How well do first-principles methods describe C2H10Cl2N2Pt (P4/mnc)?

Volume: calculated: r2SCAN+rVV10 9.77 Å³/atom | expt.: 10.24 Å³/atom (293 K, diffraction)